DFT results

## orthorhombic YAlO₃ (yttrium orthoaluminate) (space group Imma, no. 74)
PBEsol results
crystallographic density Dx: 5.395 g/cm^3
average nearest-neighbour interatomic distance: 1.955 Å
cell length a: 5.195 Å
lattice parameter b: 7.412 Å
length of lattice vector c: 5.239 Å
average Y-site bond length (12 nearest neighbors): 2.629 Å
experiment: YAlO3 (perovskite, Pnma): density = 5.37 g/cm³ (single crystal)

## cubic RuRhAl₂ (space group Fm-3m, no. 225)
PBEsol results
crystallographic density Dx: 8.174 g/cm^3
average nearest-neighbour interatomic distance: 2.572 Å
cell length a: 5.940 Å
average Rh-site bond length (8 nearest neighbors): 2.572 Å

## Cd3ZnSe4 (space group Cm)
LDA results
crystallographic density Dx: 5.768 g/cm^3
average nearest-neighbour interatomic distance: 2.513 Å
cell length a: 13.88 Å
lattice parameter b: 4.168 Å
length of lattice vector c: 7.255 Å
β (conventional cell): 99.82 deg

## monoclinic Mo₂S₃Se (space group P2₁/m, no. 11)
PBE+D3(BJ) results
crystallographic density Dx: 5.674 g/cm^3
average nearest-neighbour interatomic distance: 2.419 Å
cell length a: 5.503 Å
lattice parameter b: 3.179 Å
length of lattice vector c: 12.28 Å
β (conventional cell): 90.47 deg

## rhombohedral K₄PbCS (space group R3m, no. 160)
PBE+D3(BJ) results
crystallographic density Dx: 2.769 g/cm^3
average nearest-neighbour interatomic distance: 2.808 Å
cell length a: 5.180 Å
length of lattice vector c: 31.56 Å
average S-site bond length (7 nearest neighbors): 3.186 Å

## tetragonal Nd₂ZnO₄ (space group I4/mmm, no. 139)
PBEsol results
crystallographic density Dx: 7.514 g/cm^3
average nearest-neighbour interatomic distance: 2.169 Å
cell length a: 3.957 Å
length of lattice vector c: 11.80 Å
average Zn-site bond length (4 nearest neighbors): 1.978 Å

## Li2H6SeSO10 (space group P1)
PBEsol results
remark: doubtful
crystallographic density Dx: 2.450 g/cm^3
cell length a: 5.362 Å
lattice parameter b: 5.461 Å

## orthorhombic Hf₂GeSiO₈ (space group Cmm2, no. 35)
PBEsol results
crystallographic density Dx: 7.769 g/cm^3
average nearest-neighbour interatomic distance: 1.872 Å
cell length a: 6.418 Å
lattice parameter b: 6.461 Å
length of lattice vector c: 6.038 Å
average Hf-site bond length (6 nearest neighbors): 2.059 Å

## orthorhombic NbWO₅ (space group Amm2, no. 38)
PBEsol results
crystallographic density Dx: 6.285 g/cm^3
average nearest-neighbour interatomic distance: 1.915 Å
cell length a: 3.826 Å
lattice parameter b: 3.807 Å
length of lattice vector c: 12.94 Å
average Nb-site bond length (5 nearest neighbors): 1.943 Å

## monoclinic K₂As₄S₇ (space group C2/c, no. 15)
r2SCAN results
crystallographic density Dx: 2.978 g/cm^3
average nearest-neighbour interatomic distance: 2.386 Å
cell length a: 9.804 Å
lattice parameter b: 7.782 Å
length of lattice vector c: 17.62 Å
β (conventional cell): 92.11 deg

## cubic SiSn (space group Fm-3m, no. 225)
PBE results
crystallographic density Dx: 5.388 g/cm^3
average nearest-neighbour interatomic distance: 2.828 Å
cell length a: 5.656 Å
shortest interatomic distance involving Sn: 2.828 Å

## rhombohedral Na₂TaNbO₆ (space group R-3, no. 148)
PBE results
crystallographic density Dx: 5.662 g/cm^3
average nearest-neighbour interatomic distance: 2.085 Å
cell length a: 5.549 Å
length of lattice vector c: 13.72 Å
average Na-site bond length (3 nearest neighbors): 2.445 Å

## B2 TiRh (space group Pm-3m, no. 221)
r2SCAN results
crystallographic density Dx: 8.481 g/cm^3
average nearest-neighbour interatomic distance: 2.676 Å
cell length a: 3.091 Å
average Ti-site bond length (8 nearest neighbors): 2.676 Å
experiment: a = 3.126 Å (CsCl type, 1273 K, X-ray diffraction); TiRh (phase not stated): density = 8.31 g/cm³

## tetragonal IrRu₂ (space group I4/mcm, no. 140)
PBE results
crystallographic density Dx: 14.35 g/cm^3
average nearest-neighbour interatomic distance: 2.384 Å
cell length a: 5.961 Å
length of lattice vector c: 5.139 Å
average Ru-site bond length (5 nearest neighbors): 2.577 Å

## monoclinic MnI₂ (manganese(II) iodide) (space group C2/m, no. 12)
rev-vdW-DF2 results
crystallographic density Dx: 5.234 g/cm^3
average nearest-neighbour interatomic distance: 2.876 Å
cell length a: 7.114 Å
lattice parameter b: 4.083 Å
length of lattice vector c: 6.745 Å
β (conventional cell): 90.19 deg
experiment: MnI2 (CdI2 type, P-3m1): density = 5.04 g/cm³ (from neutron lattice constants)

## wurtzite MgO (space group P63mc)
PBE results
crystallographic density Dx: 2.756 g/cm^3
average nearest-neighbour interatomic distance: 1.990 Å
cell length a: 3.312 Å
length of lattice vector c: 5.112 Å
shortest interatomic distance involving Mg: 1.990 Å
experiment: MgO (periclase, Fm-3m): density = 3.58 g/cm³ (298 K)

## anti-Ruddlesden–Popper Ca₄As₂O
PBEsol results
crystallographic density Dx: 3.488 g/cm^3
average nearest-neighbour interatomic distance: 2.551 Å
cell length a: 4.508 Å
length of lattice vector c: 15.28 Å
average Ca-site bond length (2 nearest neighbors): 2.514 Å
experiment: a = 4.537 Å

## monoclinic AgMg₂InSe₄ (space group Cm, no. 8)
PBE results
crystallographic density Dx: 4.361 g/cm^3
average nearest-neighbour interatomic distance: 2.593 Å
cell length a: 14.14 Å
lattice parameter b: 4.287 Å
length of lattice vector c: 7.480 Å
β (conventional cell): 99.52 deg

## monoclinic Pt₃Hg₃Sn₂ (space group Pm, no. 6)
PBEsol results
crystallographic density Dx: 14.80 g/cm^3
average nearest-neighbour interatomic distance: 2.718 Å
cell length a: 6.027 Å
lattice parameter b: 3.950 Å
length of lattice vector c: 6.725 Å
β (conventional cell): 93.39 deg

## orthorhombic TiSn₃O₈ (space group Cmmm, no. 65)
PBEsol results
crystallographic density Dx: 6.262 g/cm^3
average nearest-neighbour interatomic distance: 2.006 Å
cell length a: 6.678 Å
lattice parameter b: 6.688 Å
length of lattice vector c: 6.317 Å
average Sn-site bond length (6 nearest neighbors): 2.068 Å

## HfZrGe2Se8 (space group P2)
PBE results
crystallographic density Dx: 4.775 g/cm^3
average nearest-neighbour interatomic distance: 2.475 Å
cell length a: 6.607 Å
lattice parameter b: 8.444 Å
length of lattice vector c: 6.728 Å
β (conventional cell): 104.1 deg

## ZrGeSiN4 (space group Pm)
PBE results
crystallographic density Dx: 4.373 g/cm^3
average nearest-neighbour interatomic distance: 1.824 Å
cell length a: 8.127 Å
lattice parameter b: 3.149 Å
length of lattice vector c: 8.214 Å
β (conventional cell): 116.4 deg

## rhombohedral CSi₃O₈ (space group R3m, no. 160)
PBEsol results
crystallographic density Dx: 2.047 g/cm^3
average nearest-neighbour interatomic distance: 1.500 Å
cell length a: 5.040 Å
length of lattice vector c: 24.82 Å
average C-site bond length (4 nearest neighbors): 1.390 Å

## SnReS2Se2 (space group P3m1)
PBE+D3(BJ) results
crystallographic density Dx: 7.002 g/cm^3
average nearest-neighbour interatomic distance: 2.543 Å
cell length a: 3.485 Å
length of lattice vector c: 11.88 Å
average Sn-site bond length (6 nearest neighbors): 2.638 Å